r2SCAN meta-GGA gives trigonal VPd₇Al₁₂ [P3m1] (without spin polarization) a cell volume per atom of 16.0 A^3/atom.

r2SCAN meta-GGA gives the (111) tetragonal Ti₂CuAuSi₂ surface [P4̄m2] a work function φ of 4.80 eV.

r2SCAN meta-GGA predicts that tetragonal GaZrSe [P4/nmm] has a formation enthalpy of -1.08 eV per atom.

HSE06 hybrid DFT predicts that LiBe2BO4 [I-42m] has a formation enthalpy of -2.64 eV per atom.

PBE0 predicts that monoclinic CaNdNiTaO₆ [Pc] (remark: 4f moments left out) has a total magnetic moment per atom of 0.00 Bohr magnetons per atom.

G₀W₀@r2SCAN gives ZnHfN2 [P3m1] (start: r²SCAN) a minimum over k of Ec(k) − Ev(k) in r2SCAN-based G0W0 of 3.70 eV and a r2SCAN-based G0W0 direct–fundamental gap difference of 0.33 eV.

r2SCAN meta-GGA predicts that rhombohedral ScNi₄As₂ [R3̄m] has a shear modulus of elasticity of 33 GPa and a Young's modulus (Y) of 93 GPa.

r2SCAN meta-GGA predicts that cubic PdAg₃ [Pm3̄m] has a theoretical band gap of 0.00 eV.

the study of a defect (r2SCAN+rVV10, against HSE06's band edges, with one trapped carrier's self-interaction removed) gives a beryllium-for-aluminum substitution (BeAl) in orthorhombic AlTeI [Pnma] a defect formation energy at mid-gap under the most favorable growth conditions of 0.65 eV and an E_peak of the acceptor emission of 1.73 eV.

r2SCAN meta-GGA gives a neutral vacancy on the oxygen sublattice (VO) in rhombohedral MgHfGe₃O₉ [R3̄] a change in net spin moment caused by a single vacancy of 0.00 Bohr magnetons.

HSE06 with spin-orbit coupling where it matters, at 300 K gives tetragonal TmAgS₂ [I4₁md] (remark: without spin-orbit coupling) a m*_DOS,h (HSE06) of 1.83 m_0.

r2SCAN+rVV10 gives triclinic K₁₆Cd₈Te₁₅ [P1] a formation enthalpy of -0.99 eV per atom.

r2SCAN+rVV10 gives rhombohedral Cd₄Te₂SeS [R3m] a total magnetic moment per atom of 0.00 Bohr magnetons per atom.

r2SCAN meta-GGA predicts that the (201) monoclinic Co₂SiP surface [C2/m] (without spin polarization) has a work function φ of 4.43 eV.

In experiments on CuNbO3 (C2/m), the volume is 13.54 Å³/atom (diffraction). r2SCAN+rVV10 gives CuNbO3 [C2/m] a cell volume per atom of 13.3 A^3/atom.

HSE06 hybrid DFT gives Zn6GaHfSnO4N5 [Cc] a total magnetic moment per atom of 0.00 Bohr magnetons per atom.

HSE06 hybrid DFT gives monoclinic CaBi₄O₉ [P2/c] a theoretical band gap of 2.19 eV.

r2SCAN meta-GGA predicts that monoclinic BaLaGaTiO₆ [P2₁/m] has a total magnetic moment per atom of 0.00 Bohr magnetons per atom.

r2SCAN meta-GGA predicts that the (111̄) triclinic Li₄Ca₃Si₂N₆ surface [P1̄] has a valence band maximum below the vacuum level of 3.29 eV.

r2SCAN meta-GGA gives orthorhombic RbNb₅O₁₃ [Pbcm] a ρ of 4.81 g cm⁻³, an E_compound − E_competing phases of -9 meV per atom and a cohesive energy of 6.55 eV per atom.

r2SCAN+rVV10 predicts that 2H-vanadium disulfide has a shear modulus of elasticity of 29 GPa and a Young's modulus (Y) of 74 GPa.

r2SCAN meta-GGA gives Zr2FeAl3 [P63/mmc] a ρ of 5.20 g cm⁻³, a cohesive energy of 4.98 eV per atom and a DOS at the Fermi level of 0.59 per eV per atom.

r2SCAN meta-GGA gives LaMoO5 [P-1] a cell volume per atom of 13.1 A^3/atom.

r2SCAN meta-GGA gives the (100) surface of DyVO4 [I41/amd] a specific surface energy of 0.66 J/m².